Simulation summary

M-YTaO4 (C2/c), La substituting for Y, 12.5% La by HSE06 -> unit-cell edge length a 7.000 angstrom, lattice parameter b 11.03 angstrom, cell length c 5.062 angstrom, average distance from the dopant site to its 8 nearest neighbors 2.457 angstrom, change in cell volume per atom 1.595 %
Br3NbTe (P2/c, monoclinic) by r²SCAN+D3(BJ) -> unit-cell edge length a 6.672 angstrom, lattice parameter b 7.180 angstrom, cell length c 12.61 angstrom
Ta3Nb2V2N7 (P3m1), Sn substituting for Nb (site 1 of 2), 12.5% Sn by r2SCAN -> unit-cell edge length a 2.899 angstrom, cell length c 19.77 angstrom, average distance from the dopant site to its 6 nearest neighbors 2.342 angstrom, change in cell volume per atom 0.675 %
F6MoV (R-3, rhombohedral) by HSE06 -> unit-cell edge length a 5.317 angstrom, cell length c 13.78 angstrom
PbS2Sn (P1, triclinic), germanium replacing tin (site 3 of 3), 1-in-6 replacement by PBEsol -> unit-cell edge length a 4.116 angstrom, lattice parameter b 7.113 angstrom, cell length c 10.84 angstrom, average distance from the dopant site to its 6 nearest neighbors 2.795 angstrom, change in cell volume per atom -0.328 %
Al3Cu2NiScY2 (Amm2, orthorhombic), gold replacing copper, 1-in-8 replacement by r2SCAN -> unit-cell edge length a 3.689 angstrom, lattice parameter b 12.43 angstrom, cell length c 7.100 angstrom, average distance from the dopant site to its 9 nearest neighbors 2.862 angstrom, change in cell volume per atom 0.599 %
Zr10Ga6N (P-31m) by r2SCAN -> unit-cell edge length a 8.087 angstrom, cell length c 5.702 angstrom, crystal density 6.913 g/cm³, average distance from each atom to its closest neighbor 2.615 angstrom, smallest interatomic separation 2.326 angstrom
CaIrO3-type magnesium metagermanate, arsenic replacing germanium, 1-in-6 replacement by r2SCAN -> unit-cell edge length a 2.835 angstrom, lattice parameter b 9.387 angstrom, cell length c 6.976 angstrom, average distance from the dopant site to its 6 nearest neighbors 1.982 angstrom, change in cell volume per atom 2.060 %
ε-InSe (P-6m2), Cl substituting for Se (site 1 of 2), 1 in 16 by r²SCAN+D3(BJ) -> unit-cell edge length a 4.032 angstrom, cell length c 16.82 angstrom, average distance from the dopant site to its 3 nearest neighbors 2.748 angstrom, change in cell volume per atom 0.041 %
cubic calcium fluoride, potassium replacing calcium, 12.5% K doping by r2SCAN -> unit-cell edge length a 5.511 angstrom, average distance from the dopant site to its 8 nearest neighbors 2.575 angstrom, change in cell volume per atom 4.002 %
L12 Co3V, tungsten replacing vanadium, 1-in-8 replacement by r2SCAN -> unit-cell edge length a 3.487 angstrom, average distance from the dopant site to its 12 nearest neighbors 2.490 angstrom, change in cell volume per atom 0.966 %
Se2SnTa (P6_3/mmc, hexagonal) by r2SCAN -> unit-cell edge length a 3.436 angstrom, cell length c 18.47 angstrom [experiment: a = 3.42, c = 18.38 Å (powder X-ray diffraction)]
HgTe3Zn2 (Cm, monoclinic), selenium replacing tellurium (site 1 of 6), 1-in-18 replacement by r2SCAN -> unit-cell edge length a 16.38 angstrom, lattice parameter b 4.393 angstrom, cell length c 10.53 angstrom, average distance from the dopant site to its 4 nearest neighbors 2.609 angstrom, change in cell volume per atom -1.062 %
Cd3SSe2 (P3m1), In substituting for Cd (site 3 of 6), 1 in 18 by r2SCAN -> unit-cell edge length a 4.296 angstrom, cell length c 21.04 angstrom, average distance from the dopant site to its 4 nearest neighbors 2.635 angstrom, change in cell volume per atom 1.107 %
As4GeHg2Sn (I-4, tetragonal), gallium replacing mercury (site 1 of 2), 1-in-8 replacement by PBEsol -> unit-cell edge length a 6.019 angstrom, cell length c 11.69 angstrom, average distance from the dopant site to its 4 nearest neighbors 2.509 angstrom, change in cell volume per atom -0.493 %
titanite-type CaGe2O5 (C2/c), Bi substituting for Ca, 1 in 4 by r2SCAN -> unit-cell edge length a 6.625 angstrom, lattice parameter b 8.853 angstrom, cell length c 6.953 angstrom, average distance from the dopant site to its 7 nearest neighbors 2.520 angstrom, change in cell volume per atom 2.534 %
LaZr2Sn (Cmcm) by PBEsol -> unit-cell edge length a 4.419 angstrom, lattice parameter b 21.97 angstrom, cell length c 4.390 angstrom, crystal density 6.857 g/cm³, average distance from each atom to its closest neighbor 3.148 angstrom, smallest interatomic separation 3.114 angstrom
Hf3Y2Zn2 (R3m, rhombohedral), gallium replacing zinc (next to 4 Hf, 4 Y and 3 Zn), 1-in-8 replacement by r2SCAN -> unit-cell edge length a 4.967 angstrom, cell length c 22.01 angstrom, average distance from the dopant site to its 11 nearest neighbors 3.116 angstrom, change in cell volume per atom 0.118 %
MgMn2O6Sn (R3, rhombohedral), nitrogen replacing oxygen (site 1 of 2), 1-in-24 replacement by r2SCAN -> unit-cell edge length a 5.138 angstrom, cell length c 13.94 angstrom, average distance from the dopant site to its 4 nearest neighbors 2.028 angstrom, change in cell volume per atom -0.698 %
CLaRu2Zn2 (P4/mmm, tetragonal), nitrogen replacing carbon, 1-in-4 replacement by r2SCAN -> unit-cell edge length a 4.116 angstrom, cell length c 5.595 angstrom, average distance from the dopant site to its 4 nearest neighbors 2.104 angstrom, change in cell volume per atom -0.284 %
titanium nitride (TiN), gadolinium replacing titanium, 1-in-16 replacement by PBEsol -> unit-cell edge length a 4.252 angstrom, average distance from the dopant site to its 6 nearest neighbors 2.240 angstrom, change in cell volume per atom 3.500 %
IrNi9Pt2 (P4/mmm, tetragonal), cobalt replacing iridium, 1-in-4 replacement by PBEsol -> unit-cell edge length a 3.585 angstrom, cell length c 10.74 angstrom, average distance from the dopant site to its 12 nearest neighbors 2.483 angstrom, change in cell volume per atom -0.542 %
yttrium orthoaluminate perovskite, tin replacing aluminum, 1-in-8 replacement by r2SCAN -> unit-cell edge length a 5.455 angstrom, lattice parameter b 7.486 angstrom, cell length c 5.235 angstrom, average distance from the dopant site to its 6 nearest neighbors 2.148 angstrom, change in cell volume per atom 5.044 %
TaW3 (P4/mmm, tetragonal), niobium replacing tungsten (next to 8 W), 1-in-24 replacement by r2SCAN -> unit-cell edge length a 4.523 angstrom, cell length c 3.199 angstrom, average distance from the dopant site to its 8 nearest neighbors 2.789 angstrom, change in cell volume per atom 0.348 %